DFT results

crystal; symmetry; case; method; remark; volume [Å³ per atom]; experiment
Ga5P2As2Sb; R3m; at 6 GPa; GFN1-xTB (tight binding); -; 22; -
HfWZn₄; F4̄3m, no. 216; -; r²SCAN; -; 15; -
Cl; Cmce, no. 64; at a pressure of 8 GPa; rVV10; -; 20; Cl (Cmce) at ambient pressure: volume 29.12 Å³/atom (160 K, diffraction)
ZrNbAlC; P6₃mc, no. 186; -; r2SCAN-L; -; 16; -
Cu₂Ga₂SSe₃; C2, no. 5; -; r²SCAN; -; 21; -
wurtzite ZnSe; -; +2% [11̄00] uniaxial strain; Stillinger-Weber (force field); -; 23; unstrained ZnSe (P63mc): volume 22.39 Å³/atom (diffraction)
LaGaSe₂; P2₁, no. 4; at a pressure of 1 GPa; optB88-vdW; -; 25; -
Pd₅GeP; P4/mmm, no. 123; -; r²SCAN; -; 15; -
ordered Ba₀.₅Sr₀.₅Cu₂; Immm, no. 71; -; PET-OMat-S (machine-learned potential); -; 23; -
AgRhPt₂Al₄; P4mm, no. 99; -; PET-OMat-S (machine-learned potential); -; 15; -
TiWRu2; Cmcm; -; HSE06; -; 14; -
Pd2Ag2Al; I4/mmm; -; mBEEF; -; 15; -
CdNiSnSe₄; I4̄, no. 82; -; SCAN+rVV10; not the ground state; 26; -
Pd₃In; Pm3̄m, no. 221; biaxial ε∥ = +1.5%, (111) plane; HSE06; -; 16; -
Ba2Y2Ag2S2Te3Se; Cm; -; r²SCAN; -; 29; -
Zr3Ti3Al2Si; P-62m; -; GGA-PBEsol; -; 18; -